formula; symmetry; case; expt.; theory; remark; result
TiPtS3Se; -; sheet, fixed SnPtS3Se cell; -; r²SCAN; doubtful; E_vac − E_VBM 6.49 eV
NaCuGaS3; Imm2; on the lattice of NaCuInS3; -; PBE; -; computed bandgap energy 0.00 eV
titanium diselenide (TiSe2); P63/mmc; external pressure of 2 GPa; -; optB88-vdW; -; ΔH relative to the 1T polytype 135.9 meV atom⁻¹
Cs2CaSnBr6; P4/mmm; -; -; PBE; -; average volume per atom 39.9 Å³ per atom
gallium(II) sulfide (GaS); -; sheet; -; PBE; -; average electron effective mass 0.33 m_e
Ba2InSbSe5; Cmc21; under biaxial strain of -3% in the (001) plane; "Ba2InSbSe5 (Cmc21): a = 4.305, b = 18.968, c = 13.034 Å (153 K, X-ray diffraction, on the paper's own axes); unstrained Ba2InSbSe5 (orthorhombic): density = 5.65 g/cm³ (153 K, calculated from X-ray cell)"; LDA; -; "lattice constant a 4.130 Å; lattice constant b 18.19 Å; lattice constant c 13.36 Å; calculated density 5.998 g/cm3; ⟨d_NN⟩ 2.747 Å; min. Ba–1NN distance 3.163 Å"
3R-niobium diselenide; -; -; -; PBE+D3(BJ); -; "basal-plane ρλ 11.62 10⁻¹⁶ Ω m²; out-of-plane (c-axis) ρλ product 60.79 10⁻¹⁶ Ω m²"
Mg2Sn2Se3S; I4/mmm; external pressure of 1 GPa; -; r²SCAN; -; "lattice constant a 5.731 Å; lattice constant c 11.31 Å; calculated density 4.960 g/cm3; ⟨d_NN⟩ 2.808 Å; mean bond length between the Mg site and its 6 nearest neighbours 2.853 Å"
MgCd; P3m1; under biaxial strain of +4.5% in the (0001) plane; -; PBE+D3; doubtful: the k-mesh, or the interpolation on it, may be too coarse; near-Fermi-level density of states (DOS, window half-width ≈ 0.2 eV) 0.410 states/eV per atom
CdZnSSe; P3m1; +1.2% [0001] uniaxial strain; -; Stillinger-Weber (force field); without LO-TO splitting; highest phonon wavenumber at q = 0 (without LO–TO splitting) 423 cm⁻¹
TaHf2NbGe4; Pmmm; under biaxial strain of +1.2% in the (001) plane; -; PET-MAD-S 1.6 (machine-learned potential); -; "ΔE vs. the undeformed cell 3.214 meV atom⁻¹; mean in-plane stress σ_∥ (positive = tensile) 2.369 GPa"
NiBr2; R-3m; -; -; r2SCAN+rVV10; -; lowest zone-centre optic mode frequency (negative when imaginary) 107.8 cm⁻¹
HfPdAl; F-43m; fixed HfAuAl cell; -; PET-OMat-S (machine-learned potential); -; bulk elastic modulus 106 GPa
ZrSiGe2O8; P-1; -; -; r²SCAN; -; computed bandgap energy 2.69 eV
MnCoAlSi; F-43m; +1.5% [111] uniaxial strain; -; PET-OMat-S (machine-learned potential); without LO-TO splitting; highest phonon wavenumber at q = 0 (without LO–TO splitting) 363 cm⁻¹
Sc2InGaO6; P-6m2; -; -; HSEsol; -; computed bandgap energy 3.90 eV